DFT results

[r²SCAN+rVV10] Cu3Nb2O8 (P-1), Sc substituting for Cu (site 2 of 2), 16.7% Sc (remark: not the ground state): net magnetic moment of the simulation cell (spin only) = 4 μ_B, maximum site-projected spin moment = 0.664 μ_B
[r²SCAN] Al2 Co1 Y1(001) surface (Cmcm), 7.0 Å thick film: surface energy γ = 1.67 J m⁻²
[r²SCAN] Cd1 K1 N3 O6 (R3), Sr_{K}, 1 of 4 replaced: lattice parameter a = 7.522 Å, cell length c = 9.047 Å, average distance from the impurity site to the 12 nearest atoms = 2.987 Å, volumetric strain based on volume per atom = -1.558 %
[MACE-MPA-0 (machine-learned potential)] Ru2Cu3Al5 (C2/m): B_0 = 127 GPa
[r²SCAN] Bi2 Na1 (Fd-3m), K_{Na}, x_K = 12.5%: lattice parameter a = 9.349 Å
[LDA] Au5 Ta1(110) surface (P4/mmm), 6.2 Å thick film (remark: doubtful: it includes the strain energy of another functional's geometry): surface energy γ = 2.01 J m⁻²
[GGA-PBEsol] Au1 Ge1 Y1 (Cmc21): calculated bandgap energy = 0.00 eV; vs lab value: Au1 Ge1 Y1 (P63mc): band gap = 0 eV (a metal, no gap)
[optB88-vdW] Ag2 Cd1 S3 Si1 Te1(010) surface (Cm), 3.9 Å thick film: calculated bandgap energy = 1.67 eV
[HSE06] Pd2Al (Pnma), (001) surface, 11.7 Å film: N(E) within ~0.2 eV of E_F = 0.333 states/eV per atom
[GGA-PBEsol] As4 Ba3 In2 (C2/m): volume = 30.3 Å³ per atom
[r²SCAN] Ga1 O4 Ta1(110) surface (C2/m), 7.2 Å thick film: surface energy γ = 0.86 J m⁻²
[r²SCAN] Ag2 Au1 Ga1 La4 (R-3m): volume = 27.3 Å³ per atom
[GGA-PBEsol] Mg5 Pd1 Rh4 (P4/mmm): volume = 14.8 Å³ per atom
[vdW-DF-cx] La5 P4 Sb1(100) surface (C2/m), 6.2 Å thick film: electron work function = 2.68 eV
[r²SCAN] Au1 Mg4 Pt1 Rh2 (R-3m): lattice parameter a = 4.425 Å, cell length c = 21.68 Å
[r²SCAN+D3(BJ)] Al3 Ce1 Pd1 (I4mm): volume = 19.2 Å³ per atom